HSE06 run on Ru4Si3Ge (space group R3), -1.2% uniaxial strain along [1-100] finished: calculated bandgap = 0.66 eV
MS2 run on hexagonal Fe2Mo (space group P6_3/mmc, no. 194), (11-20)-plane biaxial strain: +1.5% finished: total magnetic moment per atom = 0.67 μ_B/atom
PBEsol run on trigonal MgZn2O3 (space group P3m1, no. 156), under uniaxial strain of -1.2% in the [11-20] direction finished: calculated bandgap = 1.13 eV [lab value: MgZn2O3 (alloy, P63mc): band gap = 3.99 eV (film, optical transmission)]
PET-OMat-S (machine-learned potential) run on CaZr4N5 (space group I4/m) finished: C44 = 125.8 GPa, ν_H = 0.220, longitudinal wave speed c_L in a polycrystal = 7.925 km s⁻¹, transverse elastic wave velocity in the polycrystal = 4.747 km s⁻¹, Debye temperature from elastic wave velocities = 674.6 K
HSE06@PBE run on orthorhombic LaYAl2O6 (space group Imm2, no. 44), uniaxial [100] strain of +1.6%, laterally clamped finished: calculated bandgap = 5.92 eV
MGGAC run on ZrMnTe4 (space group P-3m1), on the lattice of TiMnTe4 finished: total magnetic moment per atom = 0.50 μ_B/atom
r²SCAN run on tetragonal Zr2PdCu (space group P4/mmm, no. 123) finished: DOS near E_F (about ±0.2 eV) = 1.036 states/eV per atom, ⟨v_F⟩ = 3.276 10⁵ m/s
mBJ run on GaAl4P4As (space group R3m), +3.6% shear strain between [0001] and [11-20] finished: electron effective mass m* = 0.39 mₑ
PBEsol run on monoclinic Cr3W6Ta2 (space group C2/m, no. 12) finished: cell volume per atom = 14.9 Å³ per atom
PBEsol+D3(BJ) run on monoclinic Sb2TeSeS (space group C2/m, no. 12) finished: formation energy = -0.33 eV/atom
HSE06 run on monoclinic MoIrNi (space group P2_1/m, no. 11) finished: cell volume per atom = 13.2 Å³ per atom
RPA@PBEsol run on tetragonal Co2NiGeSi2 (space group P4/mmm, no. 123) (remark: doubtful: it includes the strain energy of another functional's geometry) finished: formation energy = -0.12 eV/atom